Calculated properties

We ran r2SCAN+D3(BJ) on Nb on the Ti site in MoTiS<sub>4</sub> (space group P-6m2) (on 1 of 4 sublattice sites) and found that its lattice parameter a is 3.244 Å, its lattice parameter c is 12.18 Å, its average distance from the dopant site to its 6 nearest neighbors is 2.433 Å and its relative change in volume per atom is 0.329 %.
When P on the Ge site (site 8 of 9) in Ge<sub>9</sub>Si (space group R3m) (3.7% P doping) is calculated with LDA, the lattice parameter a is 3.981 Å, the lattice parameter c is 47.93 Å, the average distance from the dopant site to its 4 nearest neighbors is 2.382 Å and the relative change in volume per atom is -0.030 %.
When Sn<sub>3</sub>Ge<sub>3</sub>N<sub>8</sub> (space group Imm2) is calculated with PBEsol, the lattice parameter a is 6.104 Å, the cell length b is 6.161 Å and the lattice parameter c is 8.644 Å.
Experimentally, InAs (zincblende, F-43m) has a density of 5.667 g/cm³. When rock-salt indium monoarsenide (space group Fm-3m) is calculated with PBEsol, the lattice parameter a is 5.651 Å, the ρ is 6.985 g/cm3, the average nearest-neighbor distance is 2.825 Å and the mean nearest-neighbour (NN) distance of arsenic for a coordination number of 6 is 2.825 Å.
When Sb on the Sn site (site 2 of 2) in Sn<sub>2</sub>GeSiO<sub>8</sub> (space group Cmm2) (on 1 of 8 sublattice sites) is calculated with PBEsol, the lattice parameter a is 6.433 Å, the cell length b is 6.435 Å, the lattice parameter c is 6.041 Å, the average distance from the dopant site to its 6 nearest neighbors is 2.042 Å and the relative change in volume per atom is 1.000 %.
When Cd on the In site in In<sub>4</sub>SbAs<sub>3</sub> (space group P-43m) (25% Cd doping) is calculated with PBEsol, the lattice parameter a is 6.172 Å, the average distance from the dopant site to its 4 nearest neighbors is 2.665 Å and the relative change in volume per atom is -1.518 %.
When TaNbCo6 (space group P4/mmm) is calculated with PBE, the lattice parameter a is 3.632 Å and the lattice parameter c is 7.258 Å.
We ran PBE+D3(BJ) on WNbS<sub>2</sub>Te<sub>2</sub> (space group P3m1) and found that its lattice parameter a is 3.393 Å and its lattice parameter c is 12.90 Å.
When K2Hg2BiSb (space group P-6m2) is calculated with PBEsol, the lattice parameter a is 4.880 Å and the lattice parameter c is 10.22 Å.
We ran PBEsol on SnHgNa<sub>2</sub> (space group F-43m) and found that its lattice parameter a is 7.203 Å.
We ran PBE on Cd on the Mg site in ZnMgGe<sub>2</sub>O<sub>6</sub> (space group R3) (on 1 of 4 sublattice sites) and found that its lattice parameter a is 5.056 Å, its lattice parameter c is 14.18 Å, its average distance from the dopant site to its 6 nearest neighbors is 2.276 Å and its relative change in volume per atom is 2.457 %.
We ran PBEsol on C on the N site (next to 1 In and 5 Sc) in InSc<sub>5</sub>N<sub>6</sub> (space group C2/m) (on 1 of 12 sublattice sites) and found that its lattice parameter a is 16.57 Å, its cell length b is 3.202 Å, its lattice parameter c is 5.508 Å, its average distance from the dopant site to its 6 nearest neighbors is 2.267 Å and its relative change in volume per atom is 0.900 %.
When Rb<sub>2</sub>SiBrI<sub>5</sub> (space group I4mm) is calculated with r2SCAN, the lattice parameter a is 8.054 Å, the lattice parameter c is 11.07 Å, the ρ is 4.226 g/cm3, the average nearest-neighbor distance is 2.909 Å and the closest atom–atom distance is 2.407 Å.
Measurements on PtCu3 (Pm-3m) find a = 3.717 Å (cubic). We ran PBE on Cu3Au-type PtCu<sub>3</sub> and found that its lattice parameter a is 3.735 Å, its ρ is 12.29 g/cm3, its average nearest-neighbor distance is 2.641 Å and its closest atom–atom distance is 2.641 Å.
In the lab, FeB (Pnma) shows a = 5.51, b = 2.95, c = 4.06 Å (powder, room-temperature XRD, on the paper's own axes) and a density of 6.75 g/cm³. When beta-FeB (space group Pnma) is calculated with PBE, the lattice parameter a is 5.407 Å, the cell length b is 2.942 Å, the lattice parameter c is 3.992 Å, the ρ is 6.971 g/cm3, the average nearest-neighbor distance is 1.962 Å and the closest atom–atom distance is 1.790 Å.
When W on the Hf site in TiHfSi<sub>2</sub> (space group P2<sub>1</sub>/m) (25% W doping) is calculated with PBEsol, the lattice parameter a is 5.049 Å, the cell length b is 3.675 Å, the lattice parameter c is 6.569 Å, the average distance from the dopant site to its 7 nearest neighbors is 2.625 Å and the relative change in volume per atom is -2.767 %.
When ThSiO4 (I41/amd) is measured, a = 7.143, c = 6.327 Å (thorite (zircon type), 298 K, X-ray diffraction) and the density is 6.63 g/cm³ (α, zircon type (thorite), grown from tungstate melt). When thorite (thorium(IV) silicate) is calculated with r2SCAN, the lattice parameter a is 7.151 Å, the lattice parameter c is 6.328 Å, the ρ is 6.653 g/cm3, the average nearest-neighbor distance is 1.760 Å and the closest atom–atom distance is 1.637 Å.
When Zn<sub>4</sub>CdSe<sub>5</sub> (space group R3m) is calculated with PBE, the lattice parameter a is 4.107 Å, the lattice parameter c is 50.62 Å, the ρ is 5.180 g/cm3, the average nearest-neighbor distance is 2.493 Å and the closest atom–atom distance is 2.470 Å.
Measurements on ZrSi2 (Cmcm) find a = 3.697, b = 14.74, c = 3.666 Å (powder, Debye-Scherrer X-ray diffraction, on the paper's own axes) and a density of 4860 kg/m³ (orthorhombic). We ran PBE on C49 zirconium disilicide and found that its lattice parameter a is 3.703 Å, its cell length b is 14.79 Å, its lattice parameter c is 3.678 Å, its ρ is 4.860 g/cm3, its average nearest-neighbor distance is 2.583 Å and its closest atom–atom distance is 2.418 Å.
We ran r2SCAN+D3(BJ) on Br substituting for S (next to 3 Ti) in ZrTiS2Se2 (space group P3m1) (1 in 8) and found that its lattice parameter a is 3.623 Å, its lattice parameter c is 11.99 Å, its average distance from the dopant site to its 3 nearest neighbors is 2.709 Å and its relative change in volume per atom is 1.619 %.
When a thin (001)-oriented layer of ZrSb (~8 Å thick) is calculated with PBEsol, the lattice parameter a is 5.614 Å, the cell length b is 5.614 Å, the average nearest-neighbor distance is 2.886 Å and the thickness t measured between outermost atomic centres is 7.030 Å.
We ran PBE on As on the S site (next to 3 Cd and 1 Zn) in ZnCd<sub>3</sub>SeS<sub>3</sub> (space group Pmm2) (on 1 of 12 sublattice sites) and found that its lattice parameter a is 4.160 Å, its cell length b is 8.310 Å, its lattice parameter c is 5.908 Å, its average distance from the dopant site to its 4 nearest neighbors is 2.562 Å and its relative change in volume per atom is 0.792 %.
When BaSrTi2O6 (space group P4/mmm) is calculated with PBE, the lattice parameter a is 3.983 Å and the lattice parameter c is 7.963 Å.
When Cu substituting for Ru in C15 LaRu2 (space group Fd-3m) (1 in 16) is calculated with PBE, the lattice parameter a is 7.705 Å, the average distance from the dopant site to its 6 nearest neighbors is 2.736 Å and the relative change in volume per atom is -0.406 %.